Computed values

| Formula | Space group | Case | Functional | Remark | Theoretical band gap E_g [eV] | expt. |
|---|---|---|---|---|---|---|
| WMoRu6 (0001) surface | P-3m1 | film 8.6 angstroms in thickness | r²SCAN | - | 0.0 | - |
| TiW3 | Fm-3m | - | HSE06 | - | 0.0 | - |
| Cu2ZrS3 | P21/m | sheet, 3 layers | HISS | - | 1.9 | - |
| Nb2Co2In | P4/mbm | - | PBEsol | - | 0.0 | - |
| Sc3Pt2Al | Immm | - | HSE06 | - | 0.0 | - |
| β-BFO (100) surface | - | film 8.3 angstroms in thickness | HSE06 | not the ground state | 2.1 | - |
| Na3Ba3AsSb2 | P-62m | (10-10) surface, 14.4 Å film | HSE06 | - | 1.0 | - |
| CaCl2-type platinum(IV) oxide (100) surface | - | film 13.4 angstroms in thickness | HISS | - | 1.0 | PtO2 (P-3m1): band gap = 1.3 eV (film, optical) |